Zr3Cu4Al2 (C2/m) | DFT (r2SCAN) | lattice constant a: 9.879 Å | b lattice parameter: 4.177 Å | cell parameter along the c axis: 7.991 Å | mass density: 6.526 g cm⁻³ | average distance from each atom to its closest neighbor: 2.540 Å | conventional-cell β: 116.1 deg
Co-Ga-Al compound Co6Ga5Al (Cmmm, no. 65), (010) facet, thickness t = 12.0 Å | DFT (r2SCAN) | γ_surf: 1.7 J m-2
YTiNO2 (I212121, no. 24), carbon incorporated on the nitrogen sublattice (C(N)), substituted fraction x = 1/8 | r2SCAN+D3(BJ)-ATM | energy of substitution: 4.4 eV
PbBrI (100) (Pnma, no. 62), thickness t = 8.7 Å | GW (G0W0@r2SCAN) | calculated min. direct gap: 4.239 eV
BaH2TeO2F4 (Pmn21, no. 31) | DFT (r2SCAN) | calculated min. direct gap: 5.502 eV [experimental value: optical gap = 5.9 eV]
iridium zinc germanide Ir6Zn5Ge (Cmmm, no. 65), neutral zinc vacancy (V(Zn)) (site 2 of 3), vs. pure elements, 36 atoms/cell | r2SCAN+SOC (remark: doubtful: it includes the strain energy of another functional's geometry) | defect formation energy: 2.9 eV
niobium vanadium germanide Nb2VGe6 (C222, no. 21) | DFT (r2SCAN) | mass density: 7.936 g cm⁻³ | average distance from each atom to its closest neighbor: 2.622 Å | lattice constant a: 4.901 Å | b lattice parameter: 8.565 Å | cell parameter along the c axis: 6.705 Å | Nb–neighbour distance averaged over the 10 closest atoms: 2.777 Å
hafnium germanide Hf2Ge (I4/mcm, no. 140), tantalum incorporated on the hafnium sublattice (Ta(Hf)), substituted fraction x = 1/16 | DFT (r2SCAN) | lattice constant a: 6.572 Å | cell parameter along the c axis: 5.277 Å | mean distance between the dopant and its 15 nearest neighbours: 3.177 Å | ΔV/V (per-atom volumes): -1.023 %
BaSiP2O8 (C2/m, no. 12), bromine incorporated on the oxygen sublattice (Br(O)) (4-fold site), substituted fraction x = 1/24 | vdW-DF-cx (remark: doubtful) | calculated maximum bandgap in the neighbourhood of the Fermi energy: 2.284 eV
manganese iron germanide Mn3Fe3Ge2 (P-6m2, no. 187) | DFT (LDA) | electronic DOS in a window of about ±0.4 eV centered on the Fermi energy: 0.971 states/eV per atom | spin polarisation near the Fermi level: -27.13 % | maximum local spin moment: 2.880 μ_B
Ag2Ga2TeSe3 (Fmm2) | AM05 | ΔE_f: -0.3 eV per atom
Co-Pt-Ni compound Co3PtNi3 (P63/m, no. 176) | EAM (force field) (remark: without LO-TO splitting) | highest Γ-point phonon frequency: 305 cm^-1